## Ga2 P1 Sb1 (Cm)
evGW0@r²SCAN results
theoretical VBM–CBM gap: 1.2 eV

## HfLi3CuZn (R3m)
r2SCAN meta-GGA results
mass density: 6.276 g/cm^3
mean NN distance: 2.543 Å
lattice constant a: 4.789 Å
lattice parameter c: 13.12 Å
avg. NN distance at the Li site (6 neighbors): 2.459 Å

## Ga1 Li1 S1 Te1 (Cc)
HSE06 hybrid DFT results
remark: without LO-TO splitting
highest phonon wavenumber at q = 0 (without LO–TO splitting): 363 cm⁻¹

## SnGeS2 (Pm)
r²SCAN+rVV10 results
average volume per atom: 23 Å³ per atom

## Al3 As1 P2 (C2/m), same cell size and shape as Ga<sub>3</sub>P<sub>2</sub>As
HSE12 results
theoretical VBM–CBM gap: 1.1 eV

## Nb6PdRh (Pm-3)
PET-OMAD-S (machine-learned potential) results
polycrystalline transverse sound velocity: 2.750 km s⁻¹
θ<sub>D</sub>^el: 358.2 K

## zinc-blende BeS, +2% (111) biaxial strain
WC results
strain energy: 7.464 meV atom⁻¹
average in-plane stress (σ<sub>xx</sub> + σ<sub>yy</sub>)/2 (tensile > 0): 4.283 GPa

## γ-TiCu, +1.5% (110) biaxial strain
HSE06 hybrid DFT results
D(E) averaged from about 0.2 eV below to about 0.2 eV above E<sub>F</sub>: 0.462 states/eV per atom
mean Fermi speed: 4.698 10⁵ m/s
strain energy: 5.616 meV atom⁻¹
average in-plane stress (σ<sub>xx</sub> + σ<sub>yy</sub>)/2 (tensile > 0): 4.069 GPa

## Ge2 Sn3 (R3m)
GFN1-xTB (tight binding) results
elastic constant C<sub>44</sub>: 19.63 GPa
VRH Poisson's ratio: 0.435
H<sub>V</sub> (empirical estimate): 1.284 GPa
longitudinal sound velocity v<sub>l</sub> (polycrystalline): 3.626 km s⁻¹
polycrystalline transverse sound velocity: 1.225 km s⁻¹
θ<sub>D</sub>^el: 134.4 K

## Co1 Ru3 (C2/m)
HSE06 hybrid DFT results
D(E) averaged from about 0.2 eV below to about 0.2 eV above E<sub>F</sub>: 0.741 states/eV per atom
mean Fermi speed: 5.832 10⁵ m/s

## O6 Pb1 Ta2 (P4/mmm)
HSE06 hybrid DFT results
theoretical direct gap E<sub>g</sub>,dir: 3.850 eV

## Al1 O6 Pb2 Ta1 (Fm-3m), (001)-plane biaxial strain: -3%, cell clamped out of plane
DFT (PBEsol) results
strain energy: 33.56 meV atom⁻¹
average in-plane stress (σ<sub>xx</sub> + σ<sub>yy</sub>)/2 (tensile > 0): -15.75 GPa

## Mg2Zn2S3Te (P3m1), at 6 GPa
PET-MAD-S 1.6 (machine-learned potential) results
min. optical phonon freq. at Γ (imag. as negative): 27.94 cm⁻¹

## Al2 As1 Sb1 (Pmn2<sub>1</sub>)
r2SCAN meta-GGA results
formation enthalpy: -0.4 eV/atom

## Ag1 F6 Ge1 Tl1 (P312), -3% (0001) biaxial strain
r2SCAN meta-GGA results
remark: without LO-TO splitting
highest phonon wavenumber at q = 0 (without LO–TO splitting): 603 cm⁻¹

## Ge1 Sc3 Se2 (Immm), [100] axis strained uniaxially by -3%
HSE06 hybrid DFT results
D(E) averaged from about 0.2 eV below to about 0.2 eV above E<sub>F</sub>: 0.258 states/eV per atom
strain energy: 7.724 meV atom⁻¹
uniaxial stress (tension positive): -3.970 GPa

## Ag5 Au1 (P-62m)
r2SCAN meta-GGA results
phonon resistivity ρ<sub>ph</sub> perpendicular to c at T = 300 K: 2.725 micro-ohm cm
c-axis resistivity due to electron-phonon scattering at 300 K: 2.771 micro-ohm cm
electron-phonon mass enhancement parameter λ: 0.164
electronic mean free path ℓ at 300 K: 36.37 nm

## NiCuTe (P4/nmm)
MACE-MPA-0 (machine-learned potential) results
average volume per atom: 16 Å³ per atom

## Rh1 V1 (P2/m), -1% (001) biaxial strain
vdW-DF3-opt2 results
D(E) averaged from about 0.2 eV below to about 0.2 eV above E<sub>F</sub>: 0.724 states/eV per atom
strain energy: 3.990 meV atom⁻¹
average in-plane stress (σ<sub>xx</sub> + σ<sub>yy</sub>)/2 (tensile > 0): -4.801 GPa

## Ca2 La4 N1 O1 Sn2 (I4/mmm)
MS0 results
theoretical VBM–CBM gap: 0.0 eV

## Ca2TiGeO6 (Fm-3m)
DFT (PBEsol) results
min. optical phonon freq. at Γ (imag. as negative): -197.1 cm⁻¹
direction-averaged optical dielectric constant: 5.114
orientationally averaged refractive index in the long-wavelength limit: 2.261
birefringence Δn (n<sub>e</sub> − n<sub>o</sub>): 0.000

## chalcostibite CuSbS<sub>2</sub>
HISS results
theoretical direct gap E<sub>g</sub>,dir: 1.942 eV
expt.: smallest direct gap = 1.41 eV (orthorhombic chalcostibite, powder, UV-VIS-NIR diffuse reflectance)

## Cu2 Li2 Se1 Te1 (P-6m2)
r2SCAN meta-GGA results
formation enthalpy: -0.6 eV/atom

## Au1 Bi3 Co1 (P2<sub>1</sub>/m), +2% (001) biaxial strain
HSE06 hybrid DFT results
remark: without LO-TO splitting
highest phonon wavenumber at q = 0 (without LO–TO splitting): 220 cm⁻¹